{"formula": "Al2 Ga1 P2 Sb1", "sg": "Imm2", "xc": "vdW-DF-C09", "remark": "doubtful: it includes the strain energy of another functional's geometry", "enthalpy of formation [eV per atom]": -0.34}
{"formula": "Hf2 S2 Se4 Te1", "sg": "C2", "xc": "mBEEF", "remark": "doubtful: it includes the strain energy of another functional's geometry", "enthalpy of formation [eV per atom]": -0.97}
{"formula": "Ge1 Mg1 Se2", "sg": "P-3m1", "xc": "LDA", "enthalpy of formation [eV per atom]": -0.69}
{"formula": "I2 O2 Sn3", "sg": "C2/m", "xc": "SCAN+rVV10", "remark": "doubtful: it includes the strain energy of another functional's geometry", "enthalpy of formation [eV per atom]": -0.86}
{"formula": "Cu2AuZn3", "sg": "P4/mmm", "xc": "HSE06", "enthalpy of formation [eV per atom]": -0.16}
{"formula": "TiWTaC3", "sg": "P3m1", "xc": "RPA@r²SCAN", "enthalpy of formation [eV per atom]": -0.54}
{"formula": "F6 K2 Ru1 Ti1", "sg": "Fm-3m", "xc": "OFR2", "remark": "doubtful", "enthalpy of formation [eV per atom]": -2.33}
{"formula": "Br6 Hg1 Pd1 Tl2", "sg": "C2/m", "xc": "r2SCAN", "enthalpy of formation [eV per atom]": -0.81}
{"formula": "zincblende cadmium sulphide", "xc": "HSE06", "enthalpy of formation [eV per atom]": -0.79, "lab value": "formation enthalpy = -147.6 kJ/mol (powder, 298 K, oxide melt drop solution calorimetry)"}
{"formula": "K3 S2 Se2 V1", "sg": "Cmm2", "xc": "PBEsol", "enthalpy of formation [eV per atom]": -1.03}
{"formula": "Cs2KAt3", "sg": "P-3m1", "xc": "TM", "enthalpy of formation [eV per atom]": -1.52}
{"formula": "Hg1 Pb3 S4", "sg": "P4/mmm", "xc": "PET-OMat-S (machine-learned potential)", "enthalpy of formation [eV per atom]": -0.38}
{"formula": "Ba1 N2 Sr1 Zn1", "sg": "I4mm", "xc": "PET-OMat-S (machine-learned potential)", "enthalpy of formation [eV per atom]": -0.52}
{"formula": "As1 Fr4 P1 Zn1", "sg": "R3m", "xc": "PBEsol", "enthalpy of formation [eV per atom]": -0.34}
{"formula": "N4 Nb3 Ta1", "sg": "Cmm2", "xc": "SevenNet-l3i5 (machine-learned potential)", "enthalpy of formation [eV per atom]": -1.13}
{"formula": "Be2 Pb1 S3", "sg": "P-3m1", "xc": "r²SCAN+D3(BJ)", "enthalpy of formation [eV per atom]": -0.55}